DFT results

Task: estimate the a Pourbaix diagram (r2SCAN, with tabulated energies of ions and oxides) result for Zn3Ir4Te9 (space group R3).
Answer: highest atomic fraction in aqueous or gaseous species (excluding O and H atoms) at pH 7 over the potential range −0.7 to 0.7 V 75 %, volume of oxygen-bearing solid products relative to the original volume at the maximum Pourbaix decomposition energy (pH 7, −0.7 to 0.7 V) 0.0 and maximum Pourbaix decomposition energy at pH 7 from −0.7 to 0.7 V 0.68 eV/atom

Task: estimate the r2SCANh result for monoclinic Ag2PS3 (silver hexathiohypodiphosphate) (space group C2/m, No. 12).
Answer: cell volume per atom 21.8 Å³/atom
Experiment gives Ag2PS3 (P212121) a volume of 20.21 Å³/atom (diffraction).

Task: estimate the r2SCAN result for Co3Pt (space group Pm-3m).
Answer: max. atomic moment 2.12 Bohr magnetons, magnetic polarization J 1.52 T, absolute spin polarisation at the Fermi level 67 % and energy of the lowest non-ferromagnetic order relative to the ferromagnetic state 165.2 meV per magnetic atom
Experimentally, Co3Pt (phase not stated) has a saturation magnetisation of 1.382 T.

Task: estimate the r2SCAN result for orthorhombic Pa2MnSi4 (space group Amm2, No. 38) (remark: the magnetic order is undecided).
Answer: net magnetic moment μ 0.19 Bohr magnetons per atom

Task: estimate the r2SCAN+rVV10 result for monoclinic Na2PdBr4 (space group P2_1/c, No. 14).
Answer: net magnetic moment μ 0.00 Bohr magnetons per atom

Q: What does r2SCAN+D4 give for CPNCl2 (space group P21/m)?
A: The enthalpy of formation is -0.12 eV/atom.

Task: estimate the PBEsol result for tetragonal HoAu2Si2 (space group I4/mmm, No. 139).
Answer: mass per unit volume 11.44 g/cm^3 and DOS(EF) 0.24 per eV per atom

Task: estimate the r2SCAN+rVV10 result for AgCrP2S6 (space group P2/c).
Answer: mass per unit volume 3.39 g/cm^3, formation energy ΔEcp relative to the most competing phases -29 meV per atom and E_coh per atom 3.75 eV/atom

Task: estimate the PBE result for cotunnite-type strontium hydride (space group Pnma, No. 62).
Answer: enthalpy of formation -0.54 eV/atom
Measurements on it find a formation enthalpy of -42.3 kcal/mol (distorted PbCl2 type).

Task: estimate the PBE result for cubic IrO2 (iridium dioxide) (space group Pa-3, No. 205).
Answer: G 142 GPa and elastic modulus (E) 366 GPa

Q: What does r2SCAN+rVV10 give for monoclinic TlScF4 (space group C2/c, No. 15)?
A: The enthalpy of formation is -3.53 eV/atom.

Task: estimate the r2SCAN result for rhombohedral Y2Cu2HgTe5 (space group R3m, No. 160).
Answer: enthalpy of formation -0.87 eV/atom